We ran r2SCAN+D3(BJ) on C6H2B2Cl2Se4 [P-1] (at 2 GPa) and found that its cell volume per atom is 16.6 A^3/atom. We ran PET-OMat-S (machine-learned potential) on Zr2VSb (zirconium vanadium antimonide) [P4/mmm] and found that its cell volume per atom is 20.3 A^3/atom. We ran DFT (r2SCAN) on MnCu4S5 [I-4] and found that its cell volume per atom is 17.8 A^3/atom. When the Sc-Au-In-Ga compound Sc8Au6InGa [C2/m] is calculated with PET-OMAD-S (machine-learned potential), the cell volume per atom is 19.1 A^3/atom. We ran DFT (r2SCAN) on InSbS2 [C2/m] and found that its cell volume per atom is 26.8 A^3/atom. When InGaSbAs [Cm] (at 2 GPa) is calculated with DFT-PBEsol, the cell volume per atom is 27.4 A^3/atom. We ran hybrid DFT (HSE06) on CuGaSi2O6 [R3] (at 10 GPa) and found that its cell volume per atom is 8.5 A^3/atom. We ran DFT (r2SCAN) on elpasolite Cs2ScAgBr6 and found that its cell volume per atom is 33.5 A^3/atom. When Ge2Bi2S2Te3 [R3m] is calculated with rev-vdW-DF2, the cell volume per atom is 28.6 A^3/atom. We ran MACE-MPA-0 (machine-learned potential) on CoIr2Ni3Si6 (cobalt iridium nickel silicide) [P4mm] and found that its cell volume per atom is 12.4 A^3/atom. When Ga2In5As2Sb5 [R3m] (at 1.5 GPa) is calculated with MACE-MPA-0 (machine-learned potential), the cell volume per atom is 31.5 A^3/atom. In the lab, C9H3Cl2NO2S (C2/c) at ambient pressure shows a volume of 13.11 Å³/atom (120 K, diffraction). We ran r2SCAN+D3(BJ) on C9H3Cl2NO2S [C2/c] (at 4.5 GPa) and found that its cell volume per atom is 10.7 A^3/atom.